## AlN3ScY (#107), at 9 gigapascals
PBE results
relative change in volume ΔV/V_0: -4.739 %

## MoTa (#166), under biaxial strain of +4.5% in the (0001) plane, other dimensions fixed
r2SCAN results
calculated E_gap: 0.00 eV

## AlRu2Ta (#123), +1.5% [100] uniaxial strain, lateral dimensions fixed
PBE results
near-Fermi-level density of states (DOS, window half-width ≈ 0.2 eV): 0.252 states/eV per atom
⟨v_F⟩: 4.075 10⁵ m/s
ΔE vs. the undeformed cell: 3.877 meV/atom
uniaxial tensile stress (negative in compression): 5.708 GPa

## α-AlLiO2, [1-100] axis strained uniaxially by +0.8%
PBE results
ΔE vs. the undeformed cell: 0.563 meV/atom
uniaxial tensile stress (negative in compression): 2.741 GPa

## GeSi2 (#44), (001) plane strained biaxially by +0.8%
r2SCAN results
lowest q = 0 optical phonon frequency ν_opt (minus sign if imaginary): 109.9 cm-1

## NiO6Zn5 (#156), (0001) plane strained biaxially by +1%
CHGNet 0.3.0 (machine-learned potential) results
V/N: 12.5 A^3/atom

## antifluorite K2Te
vdW-DF-cx results
V/N: 45.3 A^3/atom
lab value: volume = 46.50 Å³/atom (diffraction)

## GeRu4Si (#187), at 6 gigapascals
PBE results
remark: doubtful
total magnetic moment per atom: 0.20 μB per atom

## hcp La (P63/mmc), -0.8% biaxial strain in the (0001) plane
revPBE+D3(BJ) results
calculated E_gap: 0.00 eV
lab value: unstrained La (fcc, Fm-3m): band gap = 0 eV (a metal, no gap)

## SiGe (Pm)
LDA results
calculated E_gap: 0.28 eV
lab value: Si0.5Ge0.5 (alloy, amorphous): optical gap = 1.45 eV (film, hydrogenated a-Si,Ge:H, about 50 at.% Ge, glow discharge, Tauc plot)

## Au3Cu4 (#44), (001) plane strained biaxially by -2%
PBEsol results
calculated E_gap: 0.00 eV

## GaAl6P7 (R3m)
PBEsol results
formation energy: -0.55 eV/atom